First-principles data

When the (11-20) surface of LaScO3 (P-6m2) (8.9 Å film) is calculated with HSE06, the calculated lowest direct bandgap is 2.335 eV. Experimentally, bulk LaScO3 (Pnma) has a band gap of 6.0 eV (onset of optical conductivity).
When the Ca₃InN₃(0001) surface (P6₃/m, no. 176) (film thickness 5.0 Å) is calculated with HSE06, the calculated lowest direct bandgap is 1.928 eV.
When the Rb₂Cd₂SSe₂(110) surface (C2/m, no. 12) (film thickness 4.1 Å) is calculated with HSE06, the calculated lowest direct bandgap is 2.960 eV.
We ran WC on a (110) surface slab of zirconium(IV) oxide (ZrO₂) (thickness ≈ 7 Å) and found that its calculated lowest direct bandgap is 3.257 eV.
We ran HISS on the Cd₅SSe₄(100) surface (I4̄, no. 82) (film thickness 4.8 Å) and found that its calculated lowest direct bandgap is 2.949 eV.
When the InAlPSb(010) surface (Cc, no. 9) (film thickness 17.0 Å) is calculated with HISS+SOC, the calculated lowest direct bandgap is 2.018 eV.
When the (10-10) surface of Zn3SeTe2 (P63mc) (10.9 Å film) is calculated with PBEsol, the calculated lowest direct bandgap is 1.329 eV.
When HfNAt (Pmmn) is calculated with sX-LDA, the calculated lowest direct bandgap is 1.525 eV.
When the LuMoO₄Cl(001) surface (P1̄, no. 2) (film thickness 13.0 Å) is calculated with HISS+SOC, the calculated lowest direct bandgap is 4.303 eV.
When the IrSbTe(001) surface (P2₁3, no. 198) (film thickness 12.8 Å) is calculated with N12-SX, the calculated lowest direct bandgap is 0.858 eV.
When K₂MgGeS₄ (I4̄2m, no. 121) is calculated with HSE06, the calculated lowest direct bandgap is 4.207 eV.
We ran HSE06 on Cu₂ZrS₃ (C2/m, no. 12) and found that its calculated lowest direct bandgap is 1.606 eV.
When the IrSbS(100) surface (Pca2₁, no. 29) (film thickness 12.1 Å) is calculated with HISS, the calculated lowest direct bandgap is 1.185 eV.
When Cs₂PdS₂ (Cmc2₁, no. 36) is calculated with HSE12+SOC, the calculated lowest direct bandgap is 2.893 eV.
When In₃Al₂PSb₄ (Cm, no. 8) is calculated with HSE06, the calculated lowest direct bandgap is 0.824 eV.
When a (112̄0)-oriented surface of lutetium oxyselenide (Lu₂O₂Se) (P6₃/mmc, no. 194) (film thickness 5.6 Å) is calculated with HSE06, the calculated lowest direct bandgap is 2.960 eV.
When a (100) surface slab of HgTlCl (with a thickness of about 9 Å, orientation given in the ordered crystal's own axes) is calculated with PBEsol, the calculated lowest direct bandgap is 1.804 eV.
We ran HISS on the Cs₂LiSb(010) surface (Cmcm, no. 63) (film thickness 13.1 Å) and found that its calculated lowest direct bandgap is 0.496 eV.
When the InAl₂P₂Sb(100) surface (I4̄m2, no. 119) (film thickness 6.2 Å) is calculated with sX-LDA, the calculated lowest direct bandgap is 0.716 eV.
When the NaAuSe₂(010) surface (P2₁/c, no. 14) (film thickness 4.2 Å) is calculated with vdW-DF-cx, the calculated lowest direct bandgap is 1.230 eV.
When Na₂PdH₆ (Fm3̄m, no. 225) is calculated with HSE12s, the calculated lowest direct bandgap is 4.735 eV and the directional harmonic mean hole mass ⟨1/m_h*⟩⁻¹ is 0.964 m_e.
We ran HISS+SOC on the Ag₂CdGeSe₂Te₂(110) surface (Fmm2, no. 42) (film thickness 9.2 Å) and found that its calculated lowest direct bandgap is 1.668 eV.
We ran sX-LDA on a (100) surface slab of Cs₃Rb₂I₅ (film thickness ~8 Å, {211}-oriented with respect to the parent cubic axes, K in place of the outermost Cs) and found that its calculated lowest direct bandgap is 3.267 eV.
We ran r2SCAN on the Cd₃Zn₂S₃Te₂(010) surface (Cm, no. 8) (film thickness 6.3 Å) and found that its calculated lowest direct bandgap is 2.201 eV.
When the PoGa₂Se₄(100) surface (I4/m, no. 87) (film thickness 11.3 Å) is calculated with HSE06, the calculated lowest direct bandgap is 2.088 eV.
When the (100) surface of AlBAs2 (P-4m2) (16.4 Å film) is calculated with TASK, the calculated lowest direct bandgap is 1.042 eV.
We ran r2SCAN on a (001) film of AuBiO2 (about 12 Å thick (on the ordered crystal's own axes), with Sb for the outermost Bi) and found that its calculated lowest direct bandgap is 2.113 eV.
We ran HSE06+D3 on Hf3PtSe8 (C2/m) and found that its calculated lowest direct bandgap is 1.149 eV.
When the (110) surface of rock-salt SrS (Fm-3m) (6.3 Å film) is calculated with r2SCAN, the calculated lowest direct bandgap is 1.801 eV. When bulk SrS (NaCl type, Fm-3m) is measured, the smallest direct gap is 4.83 eV (single crystal, 2 K, direct gap at X point).
When the (11-20) surface of BaTiH4 (R-3m) (3.4 Å film) is calculated with HSE12s (remark: doubtful), the calculated lowest direct bandgap is 0.523 eV.
We ran HSE06 on the Ga₂AlP₃(010) surface (Cc, no. 9) (film thickness 5.8 Å) and found that its calculated lowest direct bandgap is 1.264 eV.
When a 2D sheet of cadmium diiodide (CdI₂) (P3̄m1, no. 164) (3L) is calculated with PBEsol+D3(BJ), the calculated lowest direct bandgap is 2.459 eV. In the lab, CdI2 (P63mc) shows a smallest direct gap of 3.8 eV (at an unstated temperature, by optical reflectivity, on a single crystal).